First-principles data

Task: estimate the HISS result for Mg₂IrCu₃ (R3̄m, #166).
Answer: mean atomic volume 15 A^3/atom

Q: What does GGA-PBEsol give for CoPt₇ (I4/mmm, #139)?
A: The elastic stiffness c13 is 225.9 GPa, the elastic stiffness c33 is 372.6 GPa, the elastic stiffness c44 is 107.7 GPa, the maximum local spin moment is 2.060 μB, the Poisson's ratio (Voigt–Reuss–Hill average) is 0.349 and the longitudinal sound velocity v_l (polycrystalline) is 4.446 km s⁻¹.

Q: What does r²SCAN give for Pb₄Hg₃S₆Se (R3m, #160) (pressure: 1 GPa)?
A: The lowest optical phonon frequency at Γ (imaginary shown as negative) is -29.21 1/cm.

In experiments on HfSe2 (1T, P-3m1), the smallest direct gap is 2.02 eV (reflectivity).
Task: estimate the DD-RSH-CAM result for HfSe₂ (Pbca, #61).
Answer: calculated E_g (direct) 1.522 eV